DFT results

When NdPO4 (P21/c) is measured, the shear modulus is 63 GPa (polycrystal) and the Young's modulus is 157 GPa (polycrystal). According to r2SCAN, NdPO4 (P6_222, hexagonal) has a shear modulus of 55 GPa and a Young's modulus of 140 GPa.

At the r2SCAN, of the electrons alone, at long wavelengths level, CaFe2O4-type Y2SrO4 shows a refractive index of 1.964 and a birefringence of 0.048.

At the a learned potential, harmonic, on a structure that the potential relaxed and DFT didn't level, Na2RbB3O6 (C2/c, monoclinic) (element: Na) shows a lowest optical phonon at Γ (negative if imaginary) by a learned potential of 43 cm⁻¹, a highest phonon at Γ without the LO shift by a learned potential of 1571 cm⁻¹, a lowest phonon among the waves that double the cell (negative if imaginary) by a learned potential of -35 cm⁻¹, a most imaginary phonon (negative, or 0 if there is none) by a learned potential of -35 cm⁻¹ and a top of the phonon spectrum by a learned potential of 1577 cm⁻¹.

At the r2SCAN level, TiZrO4 (P2/c, monoclinic) shows an electronic permittivity of 5.66, a lowest optical vibration at Γ of 141 cm⁻¹, a highest vibration at Γ, with the longitudinal shift of 829 cm⁻¹, a mean frequency of the polar vibrations of 231 cm⁻¹ and an ions' part of the static permittivity of 22.9.

At the r2SCAN level, Cu3Au-type Ir3Ti shows a net moment of 0.0 μB per atom.

According to HSE06, Ti2Nd2O5Se2 (I4/mmm, tetragonal) has an energy of formation of -3.0 eV per atom.

At the r2SCAN level, ThSe (Pm-3m) shows a resistivity at 300 K of 6 μΩ cm.

According to r2SCAN, ZnCu2Zr (Fm-3m, cubic) has a density of 8.06 g/cm³, an energy above competing phases of -8 meV/atom, a cohesive energy of 3.99 eV/atom and a states at Fermi level of 0.31 per eV per atom.

At the DD-r2SCANH with spin-orbit coupling level, Tl5SbO5 (Cmc2_1, orthorhombic) shows a calculated band gap of 2.4 eV.

When Mg2BaSb2 (P-3m1) is measured, the volume is 31.92 Å³/atom (diffraction). At the r2SCAN level, Mg2BaSb2 (I4/mmm, tetragonal) shows a volume of 31 Å³ per atom.

According to r2SCAN, CuLuO2 (P6_3/mmc, hexagonal) (temperature: 300) has a lattice thermal conductivity in its best direction at 300 K by the Boltzmann equation in r2SCAN of 21.15 W/(m K), a lattice thermal conductivity in its worst direction at 300 K by the Boltzmann equation in r2SCAN of 19.88 W/(m K), a ratio of the best direction's lattice thermal conductivity to the worst's at 300 K by the Boltzmann equation in r2SCAN of 1.06, a mean lattice thermal conductivity with one isotope of each element at 300 K by the Boltzmann equation in r2SCAN of 20.53 W/(m K), a mean width of the phonons, as a share of their frequency, at 300 K by the Boltzmann equation in r2SCAN of 1.5 % and a share of the lattice thermal conductivity that is tunnelling between modes at 300 K by the Boltzmann equation in r2SCAN of 1 %.

At the HSE06 level, wurtzite InP (P63mc) shows a net moment of 0.0 μB per atom.

According to DD-r2SCANH with spin-orbit coupling, tetragonal LaVO4 (I41/amd) has an excess of the least direct gap over the band gap by DD-r2SCANH of 0.04 eV.

At the r2SCAN+rVV10 level, BiCa4Se2Br (Cmmm, orthorhombic) shows an energy of formation of -1.9 eV per atom.

At the r2SCAN+rVV10, averaged at 300 K level, ZrRb2O3 (Cmcm, orthorhombic) shows a mean hole mass of 2.21 mₑ.

According to anisotropic Eliashberg theory in PBEsol, TlPb6S7 (R-3) has a superconducting temperature by anisotropic Eliashberg theory of 3.3 K.